[GGA-PBEsol] SnSiO₄ (C2, no. 5), uniaxial strain ε = +1.5% along [010] (remark: doubtful): hole mass (harmonic mean over directions) = 6.830 m_e
[GGA-PBEsol] HfMo₅CN₅ (P3m1, no. 156), (112̄0)-plane biaxial strain: -3%: density of states within about 0.4 eV of the Fermi level = 0.385 states/eV per atom, energy relative to the unstrained cell = 44.61 meV/atom, mean in-plane stress, positive in tension = -24.02 GPa
[WC] YScN2 (P4/mmm), +1.8% shear strain between [001] and [110]: lowest optical phonon at the zone centre (negative if imaginary) = -157.4 cm⁻¹
[CHGNet 0.3.0 (machine-learned potential)] Ti₄PtNi₃Si₄ (Pm, no. 6), (001)-plane biaxial strain: -1.2%: energy relative to the unstrained cell = 1.252 meV/atom, mean in-plane stress, positive in tension = -1.265 GPa
[r²SCAN] TaVO₅ (Pmm2, no. 25), under +1.5% shear between [010] and [001]: mean distance to the nearest neighbour = 1.799 Å, shortest distance from O to its first shell of neighbours = 1.600 Å, longest distance from O to its first shell of neighbours = 2.044 Å
[GGA-PBEsol] VNbO₄ (I4₁md, no. 109), magnetic ordering: ferromagnetic: lattice constant a = 6.630 Å, lattice constant c = 5.899 Å, density = 5.324 g/cm³, mean distance to the nearest neighbour = 1.948 Å
[GGA-PBEsol] stannite-type CuZn₂GaS₄, uniaxial strain ε = +2% along [001]: lattice constant a = 5.279 Å, lattice constant c = 10.81 Å, density = 4.325 g/cm³, mean distance to the nearest neighbour = 2.290 Å, shortest distance from Ga to its first shell of neighbours = 2.295 Å, longest distance from Ga to its first shell of neighbours = 2.295 Å [experiment: unstrained CuZn2GaS4 (I-42m): a = 5.363, c = 10.587 Å (299 K, diffraction)]
[DFT-LDA] YTlO₃ (R32, no. 155): theoretical band gap = 1.09 eV
[DFT-LDA] ScAlN₂ (P4/mmm, no. 123): volume = 9.7 Å³ per atom
[GGA-PBE] HfNb₃Si₃Ge (Pm, no. 6): energy of formation = -0.55 eV per atom
[MACE-MPA-0 (machine-learned potential)] CdZnIn₄O₈ (F4̄3m, no. 216), (110)-plane biaxial strain: -1%: energy relative to the unstrained cell = 1.781 meV/atom, mean in-plane stress, positive in tension = -2.082 GPa
[GGA-PBE] HfTiN₂ (Pmmn, no. 59), (001)-plane biaxial strain: +1.5%: longest distance from Hf to its first shell of neighbours = 2.263 Å, strain normal to the (001) plane = -0.913 %